DFT results

compound	space group	system	theory	remark	result	measured
HgCdSTe	P3m1, no. 156	(11-20)-plane biaxial strain: +0.5%	PET-MAD-S 1.6 (machine-learned potential)	-	lowest zone-center optical phonon frequency (negative if imaginary) 27.52 cm-1	-
AuFe4Nb5	P4/mmm, no. 123	-	HSE06	doubtful: it includes the strain energy of another functional's geometry	formation energy from the elements 0.2 eV atom⁻¹	-
ZnNi4Sc	F-43m, no. 216	(001)-plane biaxial strain: -0.75%	r2SCAN	-	volume 12 Å³/atom	-
NiSr3Sb2O9	P-3m1, no. 164	-	PBEsol	-	formation energy from the elements -2.1 eV atom⁻¹	-
C10H24Cu2N4O8	P-1, no. 2	under an applied pressure of 2 GPa	PBEsol+DMFT	not the ground state	calculated band gap 1.8 eV	-
InSnAu2Co	P3m1, no. 156	AFM stacking of FM (0001) layers	PBEsol	-	magnetic moment per atom 0.0 μB per atom	-
Al3AgNiCo	I4/mmm, no. 139	ordering with I4/mmm symmetry, 100% of pairs unlike	HSE06	-	calculated band gap 0.0 eV	-
HgPbSe2	Amm2, no. 38	under an applied pressure of 2 GPa	SCAN	-	calculated band gap 0.0 eV	-
spinel Cr2MgO4	-	-	PBEsol	not the ground state	ρ_calc 4.420 g/cc; mean distance to the closest neighbouring atom 1.979 Å; lattice parameter along the a axis 8.330 Å; mean distance d_avg of the 6 nearest atoms from the Cr site 1.988 Å	density 4.43 g/cm³ (spinel, calculated X-ray density), a = 8.344 Å (cubic normal spinel, 300 K, powder XRD)
AuPd2NiSn2	P3m1	-	PBEsol	-	electronic density of states near the Fermi level (within about 0.2 eV) 0.382 states/eV per atom	-
Co2YB2	Fddd, no. 70	-	HISS+SOC	-	calculated band gap 0.0 eV	-
AgCo	R-3m, no. 166	AFM stacking of FM (0001) layers	PBEsol	-	magnetic moment per atom 0.0 μB per atom	-
NbSTe	F-43m, no. 216	fixed PtSTe cell	PBEsol+DMFT	-	largest lasting magnetic moment of any d shell in the paramagnetic regime 0.131 μ_B; largest instantaneous d-shell magnetic moment 1.713 μ_B; quasiparticle mass enhancement 1.048	-
Co3CeB2	P6/mmm, no. 191	-	LDA	doubtful: it includes the strain energy of another functional's geometry	formation energy from the elements -0.6 eV atom⁻¹	-
Cu4W	I4/m, no. 87	fixed WNi4 cell	rev-vdW-DF2	-	electronic density of states near the Fermi level (within about 0.2 eV) 0.868 states/eV per atom	-
Co2Fe2Mn3	R3m, no. 160	-	r2SCAN	-	lattice parameter along the a axis 2.425 Å; cell parameter along the c axis 41.78 Å; ρ_calc 9.235 g/cc; mean distance to the closest neighbouring atom 2.399 Å	-
HfBa2STe2Se	Immm, no. 71	-	r2SCAN	-	CBM effective mass 0.27 m_0	-
Cd5TiSc4	P4/mmm, no. 123	-	r2SCAN	-	volume 21 Å³/atom	-
BePbN2	I-42d	on the lattice of BeGeN2	MACE-MPA-0 (machine-learned potential)	-	elastic constant C44 119.6 GPa; VRH Poisson's ratio 0.414; longitudinal sound speed in the polycrystalline material 6.398 km/s; polycrystalline transverse sound velocity 2.453 km/s; elastic-constant Debye temperature T_D 391.7 K	-
Ag2CaGe2	I4/mmm, no. 139	(001)-plane biaxial strain: +4.5%	TM	-	calculated band gap 0.0 eV	-
PbSi3CGe3	P3m1, no. 156	-	r2SCAN	-	electronic density of states near the Fermi level (within about 0.2 eV) 0.073 states/eV per atom	-
FeSrBa2S6	I4/m, no. 87	-	HSE06	-	magnetic moment per atom 0.4 μB per atom	-
Cu2YLaSi2	P-3m1, no. 164	-	HSE06	-	electronic density of states near the Fermi level (within about 0.2 eV) 0.226 states/eV per atom	-
Zr4AsSe5	C2/m, no. 12	(001)-plane biaxial strain: +2.4%	HSE06	-	electronic density of states near the Fermi level (within about 0.2 eV) 0.326 states/eV per atom; E(ε) − E(0) 12.67 meV per atom; mean biaxial stress (tension positive) 3.450 GPa	-